Computed values

tetragonal NiW₄ [I4/m] (-3% (001) biaxial strain) was studied in PBEsol+DMFT, where its calculated VBM–CBM gap equals 0.00 eV.
Co2Pd2Ni3 [Cm] (+3% shear strain between [010] and [100]) was studied in r2SCAN, where its calculated VBM–CBM gap equals 0.00 eV.
monoclinic Cu₂KRb₃Sb₂ [Pm] (uniaxial [100] strain of -3.6%) was studied in DD-RSH-CAM, where its calculated VBM–CBM gap equals 2.04 eV.
C4H12Al2B12Cl12 [P21/c] (at 1 GPa) was studied in LDA, where its calculated VBM–CBM gap equals 3.11 eV.
Within PBEsol, tetragonal K₂Ca₂SbBi [P4mm] is found to have a calculated VBM–CBM gap of 1.27 eV.
Within PBEsol, monoclinic FeCoLiO₃ [C2] (remark: doubtful: it relaxed to a cell whose proportions differ from the given one's by over 8%) is found to have a calculated VBM–CBM gap of 0.03 eV.
monoclinic PbInAu₄Ag₂Mg₄ [P2/m] was studied in AM05, where its calculated VBM–CBM gap equals 0.00 eV.
Within PBEsol+DMFT, orthorhombic Cu₄CdSrO₆ [Pmm2] is found to have a calculated VBM–CBM gap of 1.90 eV.
tetragonal TaPb₂ScO₆ [P4/mbm] (uniaxial [100] strain of -1%) was studied in PBEsol, where its calculated VBM–CBM gap equals 1.70 eV.
Within HSE06, tetragonal Li₈Pd [I4/mmm] is found to have a calculated VBM–CBM gap of 0.00 eV.
orthorhombic C₆H₁₀N₂O₄ [Ibam] was studied in r2SCAN, where its calculated VBM–CBM gap equals 1.69 eV.
tetragonal Cu₂SrO₄ [I4₁/a] was studied in r2SCAN, where its calculated VBM–CBM gap equals 0.95 eV.
monoclinic C₆H₄BCl₃N₂Se [C2/m] (P = 4.5 GPa) was studied in TASK, where its calculated VBM–CBM gap equals 1.59 eV.
Within mBEEF, pyrochlore Ir₂Bi₂O₇ is found to have a calculated VBM–CBM gap of 0.00 eV. Experiment gives it a band gap of 0 eV (a metal, no gap).
Within SOGGA, Ca2Ni3CuSnSi [P3m1] is found to have a calculated VBM–CBM gap of 0.00 eV.
Within r2SCAN+D3(BJ), triclinic C₂₄H₁₂Cl₄N₄O₂S₈ [P1̄] is found to have a calculated VBM–CBM gap of 0.00 eV.